Simulation summary

Measurements on SiO2 (phase not stated) find a band gap of 9.0 eV (indirect). PBE+D3 gives orthorhombic tridymite (SiO2) in C2221 a calculated max. energy gap near EF of 5.516 eV and a calculated highest occupied to lowest unoccupied eigenvalue gap of 5.516 eV. Experimentally, GaF3 (R-3c) has a band gap of 9.8 eV. WC gives GaF3 in R-3c a calculated max. energy gap near EF of 4.549 eV and a calculated highest occupied to lowest unoccupied eigenvalue gap of 4.549 eV. HSE06 predicts that a neutral missing Ge atom (V_Ge) (site 2 of 2) in ordered Ge0.75Si0.25O2 in C2 (calculated in a cell of 24 atoms) (remark: doubtful) has a calculated max. energy gap near EF of 2.574 eV. In experiments on undoped GaP (phase not stated), the band gap is 2.24 eV (indirect, approximate). HSE06 predicts that a neutral P interstitial in GaP in R-3m (28-atom cell) has a calculated max. energy gap near EF of 0.237 eV, a calculated highest occupied to lowest unoccupied eigenvalue gap of 0.237 eV, a total spin magnetic moment of the cell of 1 μ_B and a highest spin moment of any atom of 0.170 μ_B. LDA predicts that ordered Sn0.5Ge0.5O2 in Cmmm has a calculated max. energy gap near EF of 0.655 eV and a calculated highest occupied to lowest unoccupied eigenvalue gap of 0.655 eV. LDA predicts that neutral antisite Sc on the Ge sublattice (Sc_Ge) in Sc2Ge2Te5 in P-3m1 (calculated in a cell of 36 atoms) has a calculated max. energy gap near EF of 0.691 eV and a calculated highest occupied to lowest unoccupied eigenvalue gap of 0.000 eV. PBE0 gives a N dopant on an O site (N_O) (4-fold site) in Ni3SO6 in R3 (1 out of 24) (remark: not the ground state) a calculated max. energy gap near EF of 2.290 eV, a calculated highest occupied to lowest unoccupied eigenvalue gap of 2.290 eV, a total spin magnetic moment of the cell of 23 μ_B and a highest spin moment of any atom of 1.709 μ_B. Experimentally, SnSSe (alloy, P-3m1) has a band gap of 1.59 eV (nanostructure, diffuse reflectance). HSE06 gives SnSSe in P3m1 a calculated max. energy gap near EF of 1.041 eV and a calculated highest occupied to lowest unoccupied eigenvalue gap of 1.041 eV. PBE+D3 gives an As dopant on a Te site (As_Te) in ordered Mg0.5Zn0.5Te in P-4m2 (1 out of 16) a calculated max. energy gap near EF of 1.437 eV and a calculated highest occupied to lowest unoccupied eigenvalue gap of 0.000 eV. Measurements on undoped HgGa2S4 (I-4) find a band gap of 2.84 eV (single crystal, photoelectric measurements). PBE gives a Si dopant on a Ga site (Si_Ga) (site 1 of 2) in defect chalcopyrite HgGa2S4 (doped with 25% silicon and biaxially strained by +1% in the (001) plane) a calculated max. energy gap near EF of 1.582 eV and a calculated highest occupied to lowest unoccupied eigenvalue gap of 0.000 eV. LAK predicts that ordered Ge1.5SnSi0.5N4 in R-3m has a calculated max. energy gap near EF of 2.228 eV and a calculated highest occupied to lowest unoccupied eigenvalue gap of 2.228 eV. LAK predicts that a N dopant on a C site (N_C) (site 5 of 8) in ordered Sn0.125Si0.875C in Cm (x_N = 6.25%) has a calculated max. energy gap near EF of 1.733 eV and a calculated highest occupied to lowest unoccupied eigenvalue gap of 0.000 eV. LDA predicts that ZnSiN2 in R3m (with -1.2% equibiaxial strain parallel to (0001) in the ordered crystal's frame) has a calculated max. energy gap near EF of 0.912 eV and a calculated highest occupied to lowest unoccupied eigenvalue gap of 0.912 eV. LDA gives AsSb3STe2Se3 in Cm a calculated max. energy gap near EF of 0.290 eV and a calculated highest occupied to lowest unoccupied eigenvalue gap of 0.290 eV. HSEsol gives a neutral missing In atom (V_In) (site 1 of 3) in BiIn3O6 in R3 (calculated in a cell of 30 atoms) a calculated max. energy gap near EF of 0.597 eV, a calculated highest occupied to lowest unoccupied eigenvalue gap of 0.000 eV, a total spin magnetic moment of the cell of 1 μ_B and a highest spin moment of any atom of 0.142 μ_B. Measurements on Tl3SbS3 (R3m) find a band gap of 1.48 eV (direct). PBE gives Tl3SbS3 in R3m a calculated max. energy gap near EF of 1.460 eV and a calculated highest occupied to lowest unoccupied eigenvalue gap of 1.460 eV. HSE06@PBE predicts that chalcopyrite BeSiN2 in I-42d has a calculated max. energy gap near EF of 4.921 eV and a calculated highest occupied to lowest unoccupied eigenvalue gap of 4.921 eV. HSE06 predicts that Ga2AlAs3 in Imm2 has a calculated max. energy gap near EF of 1.762 eV and a calculated highest occupied to lowest unoccupied eigenvalue gap of 1.762 eV. GFN1-xTB (tight binding) predicts that an In dopant on a Ge site (In_Ge) in GeSi2N4 in Cc (1 out of 4) has a calculated max. energy gap near EF of 2.711 eV and a calculated highest occupied to lowest unoccupied eigenvalue gap of 0.000 eV. PBE predicts that CdHg2Te3 in C2 has a calculated max. energy gap near EF of 0.777 eV and a calculated highest occupied to lowest unoccupied eigenvalue gap of 0.777 eV. PBEsol gives a Hf dopant on a vanadium site (Hf_V) in Na3VO4 in I-42m (1-in-4 doping, with +2.4% equibiaxial strain parallel to (001)) a calculated max. energy gap near EF of 3.773 eV and a calculated highest occupied to lowest unoccupied eigenvalue gap of 0.000 eV. PBE+D3 gives a neutral missing O atom (V_O) (next to 1 Ge and 2 Sn) in ordered Sn0.5Ge0.25Si0.25O2 in Cmmm (calculated in a cell of 24 atoms) a calculated max. energy gap near EF of 1.546 eV and a calculated highest occupied to lowest unoccupied eigenvalue gap of 1.546 eV. In the lab, undoped AlN (adamantine, P63mc) shows a band gap of 6.2 eV (300 K). BLYP+D3 predicts that a neutral Al self-interstitial (Al_i) in layered hexagonal AlN (calculated in a cell of 48 atoms) has a calculated max. energy gap near EF of 2.168 eV and a calculated highest occupied to lowest unoccupied eigenvalue gap of 0.000 eV. PBE predicts that a neutral Zn-on-Te antisite (4-fold site) in Hg2ZnTe3 in C2 (under -2% of biaxial strain in the (100) plane (on the ordered crystal's own axes), 24-atom cell) has a calculated max. energy gap near EF of 0.329 eV and a calculated highest occupied to lowest unoccupied eigenvalue gap of 0.329 eV.